Calculated properties

crystal; space group; system; method; computed direct gap E_g,dir [eV]; measured
Sr2CaP4; Fdd2, No. 43; -; GW (G0W0 from PBEsol); 1.643; -
MgCdZn2O4 (1 0 0) surface; I-4m2, No. 119; 4.4 Å thick layer; DFT-HSE06; 2.931; -
InGaAlP3 (1 1 0) surface; Cmc21, No. 36; 7.7 Å thick layer; PBEsol+D3(BJ); 2.029; -
HfS2Cl2; C2/m, No. 12; nanosheet, 1 monolayer; HSE06+D3; 2.895; -
MgZn4S4Te (11-20) surface; R3m, No. 160; 5.9 Å thick layer; r2SCAN+rVV10+SOC; 2.530; -
Pb2CdTe3; P-3m1, No. 164; -; r2SCAN+rVV10; 1.108; -
In2TeS4; I4/m, No. 87; -; HISS+SOC; 3.065; -
InGa2P2Sb (0 1 0) surface; Cm, No. 8; 4.1 Å thick layer; DFT-r2SCAN; 2.025; -
LiSnAs; R-3m; (10-11) surface, 10.8 Å film; DFT (LDA); 0.484; -
MgHfPt2Bi2; I-42d; (110) surface, 4.6 Å film; DFT-PBEsol; 0.189; -
MgZnSe2 (1 0 0) surface; Pmn21, No. 31; 10.2 Å thick layer; vdW-DF-cx; 2.377; -
WSSe; Pmma, No. 51; -; rev-vdW-DF2; 1.343; WSSe (alloy, P63/mmc): optical gap = 1.77 eV (1 layer, micro-photoluminescence peak)